Simulation summary

Formula; Space group; Case; expt.; Method; Result
Ga2AsSb; P-4m2; +2.25% biaxial strain in the (001) plane; unstrained GaAs0.5Sb0.5 (alloy, F-43m): band gap = 0.81 eV; HSE; calculated smallest direct gap 0.578 eV
HfLiNO; Pmmn; on the lattice of LiTiNO; -; HSE; calculated smallest direct gap 2.252 eV
molybdenum ditelluride (MoTe2); P-6m2; -; MoTe2 (P63/mmc): smallest direct gap = 1.06 eV (roughly, as the A exciton's energy, at an unstated temperature, by spectroscopic ellipsometry, on exfoliated multilayer flakes); rVV10; calculated smallest direct gap 0.952 eV
NbAg3S2Te2; C2; -; -; GGA-PBEsol; calculated smallest direct gap 0.471 eV
potassium arsenide (K3As); P63/mmc; on the lattice of K3P; -; BEEF-vdW; calculated smallest direct gap 0.235 eV
LuS2; C2/m; -; -; HSE; calculated smallest direct gap 3.135 eV
Pt3HfS8; P-3m1; +3% biaxial strain in the (0001) plane; -; HSE06+D3(BJ); "calculated smallest direct gap 1.349 eV; energy relative to the unstrained cell 24.23 meV/atom; mean in-plane stress, positive in tension 7.032 GPa"
Cs6Au4BrCl; I4/mmm; -; -; HSE; calculated smallest direct gap 2.171 eV
Zn5Be2S4Se3; R3m; -; -; GGA-PBEsol; calculated smallest direct gap 1.713 eV
InPS3Se; P1; +3% uniaxial strain along [001]; -; N12; calculated smallest direct gap 2.314 eV
Ag2CdGeS4; I-4; -; Ag2CdGeS4 (Pna21): band gap = 2.32 eV (UV/vis/NIR diffuse reflectance); DD-RSH-CAM; calculated smallest direct gap 2.466 eV
InScN2; Pmmn; -2% uniaxial strain along [001]; -; r²SCAN; calculated smallest direct gap 2.586 eV
vacancy-ordered double perovskite rubidium hexachloroplatinate; -; -; -; TPSS; calculated smallest direct gap 2.159 eV
MgHe2TiF6; Fm-3m; -; -; r2SCAN0; calculated smallest direct gap 8.012 eV
Cd5S2Se3; R3m; -; -; PBEsol0+SOC; calculated smallest direct gap 1.986 eV
In3GaSe6; R3; on the lattice of In3GaS6; -; HSE; calculated smallest direct gap 1.355 eV
AlInPAs; P3m1; -1.5% uniaxial strain along [1-100]; -; DSH; calculated smallest direct gap 2.076 eV
magnesium hafnate (MgHfO3); Cmcm; -; -; DD-r2SCANH; calculated smallest direct gap 6.462 eV
delafossite copper aluminum oxide; R-3m; -1% biaxial strain in the (11-20) plane; -; DFT-LDA; calculated smallest direct gap 2.561 eV
Sn2Pb3S4Se; R3m; +1.6% biaxial strain in the (0001) plane, other dimensions held; -; r²SCAN; calculated smallest direct gap 0.357 eV
ZnCa4O5; I4; +5.4% shear strain between [001] and [110]; -; HSE; "calculated smallest direct gap 4.788 eV; energy relative to the unstrained cell 9.030 meV/atom; shear stress 4.102 GPa"
BiCdMgLi2Sb; Pmm2; +5.4% shear strain between [001] and [100]; -; r2SCAN+SOC; calculated smallest direct gap 0.366 eV
AlLaPAs; P-4m2; -; -; HSE; calculated smallest direct gap 0.424 eV
ZnBeSe2; P-4m2; -; -; B1WC; calculated smallest direct gap 3.359 eV
TiSi2C3; P63mc; -; -; TASK; calculated smallest direct gap 2.095 eV
1T-hafnium diselenide; -; +3% shear strain between [1-100] and [0001]; unstrained HfSe2 (1T, P-3m1): smallest direct gap = 2.02 eV (reflectivity); GLLB-SC; calculated smallest direct gap 2.159 eV
ZnMgGeS4; I-4; -1.2% uniaxial strain along [110]; -; mBEEF; calculated smallest direct gap 3.064 eV
AlScPAs; Cc; -; -; HSE; "calculated smallest direct gap 2.194 eV; hole mass (harmonic mean over directions) 1.448 m_e"
WCs2O2S2; C2/c; -; -; HSE; calculated smallest direct gap 3.837 eV
SrLi4As2; R-3m; on the lattice of Li4SrP2; -; HSE; calculated smallest direct gap 2.274 eV
SbPO4; Cmcm; -; -; B1WC; calculated smallest direct gap 5.114 eV
bromosilane (SiH3Br); Cmc21; at 1 GPa; -; GW (G0W0 from PBE); calculated smallest direct gap 7.287 eV